## Rb₂TeI₆ in I4/m
r2SCAN+rVV10 results
density: 4.59 g/cm³
energy above competing phases: -54 meV/atom
cohesive energy: 2.32 eV/atom

## KAlC₂O₆ in R3̄m
r2SCAN+rVV10 results
density: 2.83 g/cm³
cohesive energy: 5.82 eV/atom

## pyrite-type MnSe₂
hybrid DFT (HSE06) results
calculated least direct gap: 1.88 eV

## SnHgCa in P6₃mc
DFT (r2SCAN) results
density: 7.56 g/cm³
energy above competing phases: -58 meV/atom
cohesive energy: 2.54 eV/atom
states at Fermi level: 0.115 per eV per atom

## SnRu₃GeS₂ in R3̄m
DFT (r2SCAN) results
volume: 16.8 Å³/atom

## BiAl3O6 in P-3
r2SCAN+rVV10 results
net magnetic moment: 0.00 μB/atom

## CrAuTe₂ in R3̄m
DFT (r2SCAN) results
magnetisation μ0M in r2SCAN: 0.00 T

## Pa2NiSbP in P63/mmc
DFT (r2SCAN) results
density: 10.46 g/cm³
cohesive energy: 5.54 eV/atom
states at Fermi level: 0.816 per eV per atom

## TaO₂F in Pc
hybrid DFT (HSE06) results
calculated least direct gap: 5.68 eV
experiment: TaO2F (perovskite-type with empty A site, Pm-3m): band gap = 4.1 eV (powder, diffuse reflectance)

## Cu₆Lu₄S₉ in P1̄
DFT (r2SCAN) results
formation energy: -1.33 eV/atom

## Al₃NiY₃Ge₂ in P6̄2m
DFT (r2SCAN) results
density: 5.28 g/cm³
energy above competing phases: -15 meV/atom
cohesive energy: 4.76 eV/atom
states at Fermi level: 0.46 per eV per atom

## Ac₂CaS₄ in Pbam
hybrid DFT (HSE06) results
calculated least direct gap: 2.45 eV

## LaOsBN in P4/nmm
DFT (PBE) results
volume: 14.2 Å³/atom

## K2FeP2 in Ibam
DFT (r2SCAN) results
formation energy: -0.44 eV/atom

## ReNb₃Zr₂ in R3̄m
DFT (r2SCAN) results
net magnetic moment: 0.00 μB/atom

## beta-HfNI
DFT (PBE) results
density: 7.62 g/cm³
energy above competing phases: 59 meV/atom
cohesive energy: 5.70 eV/atom

## zircon-type VSmO₄
hybrid DFT (HSE06) results
remark: 4f levels left out
calculated band gap: 4.51 eV

## Li₅GeP₃ in C2/m
hybrid DFT (HSE06) results
calculated least direct gap: 1.88 eV

## U₂ScLiO₈ in C2/m
hybrid DFT (HSE06) results
calculated band gap: 3.59 eV

## CoRuP in P4/nmm
DFT (r2SCAN) results
formation energy: -0.46 eV/atom

## FeMnLiCl₆ in C2
r2SCAN+U results
largest atomic moment: 4.41 μB
magnetisation: 0.00 T
lead of parallel spins over the best other order: -87 meV per magnetic atom

## ordered GdBr₀.₅Cl₁.₅ in P3m1
DFT (r2SCAN) results
volume: 28.4 Å³/atom

## FeNa₄O₂F₃ in P2₁/m
r2SCAN+U results
formation energy: -2.45 eV/atom

## Fe₂O₃ in Cmc2₁
r2SCAN+U results
density: 3.34 g/cm³
experiment: Fe2O3 (hematite, R-3c): density = 5.26 g/cm³ (specific gravity)